Calculated properties

WSe3 in Cmcm; GFN1-xTB (tight binding); density of states within about 0.4 eV of the Fermi level: 0.382 states/eV per atom; highest zone-centre vibration of the computed cell: 383.8 cm⁻¹
Ag2Sc2C in R-3m; HSE06 (remark: doubtful: it includes the strain energy of another functional's geometry); formation energy: -0.37 eV/atom
K4IBrCl2F4 in Amm2; PBEsol; electron effective mass: 1.11 m_e
Pt3Rh(11-20) slab in R-3m, 8.2 Å thin film; r2SCAN+SOC; work function: 5.20 eV
Zr3GaSe in Cmcm; HSE12s; calculated band gap: 0.00 eV
Cd2KF5 in Immm; r2SCAN; volume: 14.6 Å³/atom
AgPt2Te3(0001) slab in P-3m1, 15.5 Å thin film; MS-PBEl; density of states within about 0.2 eV of the Fermi level: 0.177 states/eV per atom
BaTlO6I in P312, neutral Tl interstitial, 27-atom cell; r2SCAN; net spin moment of the cell: 1 μB; largest spin moment on one atom: 0.198 μB
Rh12NbHf3 in Im-3m; PBEsol; calculated band gap: 0.00 eV
Ti2BN in Cmcm; HSE06 (remark: doubtful: it includes the strain energy of another functional's geometry); formation energy: -1.43 eV/atom
Al4AuSc5(110) slab in P4/mmm, 7.1 Å thin film; HSE06 (remark: doubtful: it includes the strain energy of another functional's geometry); surface energy: 1.38 J/m2
double perovskite CdBa2TeO6(110) slab, 8.8 Å thin film; HISS+SOC; calculated band gap: 3.29 eV [expt.: bulk CdBa2TeO6 (I4/m): band gap = 3.3 eV (powder, diffuse reflectance)]